Computed values

CuRh2Zn [I-4m2] by SevenNet-0 (machine-learned potential) → average volume per atom 13.6 A^3/atom
TiV3O6 [R3, No. 146] by SOGGA (remark: doubtful) → average volume per atom 9.6 A^3/atom
B5N2P2As [I-4m2, No. 119], pressurized to 2.5 GPa by PET-OMat-S (machine-learned potential) → average volume per atom 9.6 A^3/atom
half-Heusler TiIrAs, pressurized to 4 GPa by mBEEF → average volume per atom 16.4 A^3/atom
SnSi3 [P-4m2, No. 115], pressurized to 2 GPa by SG4 → average volume per atom 22.5 A^3/atom
skippenite (Bi2Se2Te) [R-3m], -0.75% biaxial strain in the (0001) plane by r²SCAN+D3(BJ) → average volume per atom 30.6 A^3/atom [expt.: unstrained Bi2Se2Te (R-3m): volume 29.43 Å³/atom (diffraction)]
Hf2NiAl3 [R-3m, No. 166] by r²SCAN → average volume per atom 16.1 A^3/atom
TiCuAl4 [P4/mmm, No. 123] by MACE-MPA-0 (machine-learned potential) → average volume per atom 17.9 A^3/atom
Ta4CuGa [I422, No. 97] by HSE → average volume per atom 16.4 A^3/atom
PtPbBiO6 [P312, No. 149], (0001) plane strained biaxially by -1.2% by SevenNet-0 (machine-learned potential) → average volume per atom 15.1 A^3/atom
MgAgCu2 [I4/mmm, No. 139] by SG4 → average volume per atom 14.3 A^3/atom
Ag4SrAs2 [R-3m, No. 166] by GGA-PBEsol → average volume per atom 20.1 A^3/atom
Ba3LaO4 [C2/m, No. 12], (001) plane strained biaxially by -4.5% by vdW-DF2 → average volume per atom 20.3 A^3/atom
CsVSSe2 [P-1, No. 2] by N12 → average volume per atom 29.4 A^3/atom
CuAg [Pmmn] by PET-OMat-S (machine-learned potential) → average volume per atom 15.0 A^3/atom
GeAs2Te4 [R-3m], +2.4% biaxial strain in the (0001) plane by r²SCAN+rVV10+SOC → average volume per atom 28.3 A^3/atom